{"formula": "La₃Ga₂Ge₄", "case": "film with its surfaces parallel to the (001) planes, thickness ≈ 8 Å, indices referred to the ordered cell, Zn substituted for the outermost Ga", "xc": "GAM", "computed band gap Eg [eV]": 0.0}
{"formula": "orthorhombic CaSn₄Se₆(100) slab", "sg": "Cmm2", "case": "8.7 Å slab", "xc": "rMS-RPBEl", "computed band gap Eg [eV]": 0.0}
{"formula": "monoclinic TiPt₂CuAl₂(110) slab", "sg": "P2/m", "case": "7.5 Å slab", "xc": "HSEsol", "computed band gap Eg [eV]": 0.0}
{"formula": "rhombohedral Sb₆TeO₁₂", "sg": "R3̄", "xc": "SOGGA11", "computed band gap Eg [eV]": 3.4}
{"formula": "tetragonal lanthanum cobalt oxyphosphide", "sg": "P4/nmm", "xc": "HSE12s", "computed band gap Eg [eV]": 0.0, "measured": "band gap 0 eV (metallic, no gap)"}
{"formula": "tetragonal CuSn₄(100) slab", "sg": "P4/nbm", "case": "6.3 Å slab", "xc": "HSEsol+SOC", "computed band gap Eg [eV]": 0.0}
{"formula": "PtFeO₂", "case": "film with its surfaces parallel to the (112̄0) planes, thickness ≈ 8 Å, indices referred to the ordered cell, Ni substituted for the outermost Fe", "xc": "hybrid DFT (HSE06)", "computed band gap Eg [eV]": 0.0}
{"formula": "MgCu2GeSe4", "sg": "I-42m", "case": "(100) surface, 8.6 Å film", "xc": "DFT (r2SCAN)", "computed band gap Eg [eV]": 0.9}
{"formula": "tetragonal HfTi₂Al₄", "sg": "I4/mmm", "xc": "HISS", "computed band gap Eg [eV]": 0.0}
{"formula": "orthorhombic In₂GaTe₂Se(100) slab", "sg": "Imm2", "case": "6.3 Å slab", "xc": "DFT (PBEsol)", "computed band gap Eg [eV]": 0.0}
{"formula": "4H-silicon carbide", "sg": "P6₃mc", "xc": "DFT (PBEsol)", "computed band gap Eg [eV]": 2.1, "measured": "band gap 3.28 eV (4H)"}
{"formula": "orthorhombic Cd₂HgTe₃", "sg": "Imm2", "xc": "HSE12", "computed band gap Eg [eV]": 1.2}
{"formula": "rhombohedral barium hafnium sulfide", "sg": "R3̄c", "xc": "DFT (PBEsol)", "computed band gap Eg [eV]": 1.0}
{"formula": "Fr2SnI4", "case": "(100) film, about 12 Å thick (on the ordered crystal's own axes), with Br for the outermost I", "xc": "DFT (r2SCAN)", "computed band gap Eg [eV]": 1.7}
{"formula": "tetragonal MgAgBi(001) slab", "sg": "P4/nmm", "case": "20.6 Å slab", "xc": "EV93", "computed band gap Eg [eV]": 0.0}
{"formula": "orthorhombic ordered Sn₀.₂₅Ge₀.₇₅(001) slab", "sg": "Cmcm", "case": "H-terminated 4.2 Å slab", "xc": "DFT (r2SCAN)", "computed band gap Eg [eV]": 1.9}